DFT results

We ran r²SCAN+D3(BJ) on monoclinic C2H4N2O2 (space group P21/c) (under 1.5 GPa pressure) and found that its mean atomic volume is 8 Å³/atom. Measurements on C2H4N2O2 (P21/c) at ambient pressure find a volume of 8.97 Å³/atom (100 K, diffraction). We ran PBEsol on tetragonal WPtNi6 (space group P4/mmm) and found that its mean atomic volume is 12 Å³/atom. We ran r²SCAN on Ca8Ir (space group Fm-3m) and found that its mean atomic volume is 39 Å³/atom. When monoclinic Cd2HgS3 (space group Cc) is calculated with PBEsol, the mean atomic volume is 25 Å³/atom. When orthorhombic Ge4SiC3 (space group Pmm2) (under 4 GPa pressure) is calculated with r²SCAN+rVV10, the mean atomic volume is 16 Å³/atom. We ran MEAM (force field) on orthorhombic FeCoMn (space group Pnma) and found that its mean atomic volume is 12 Å³/atom. We ran r²SCAN on Sr2GeO2Se2 (space group C2/m) and found that its mean atomic volume is 20 Å³/atom. When FeTe (space group P63/mmc) is calculated with SevenNet-0 (machine-learned potential), the mean atomic volume is 18 Å³/atom. Measurements on FeTe (P63/mmc) find a volume of 17.67 Å³/atom (diffraction).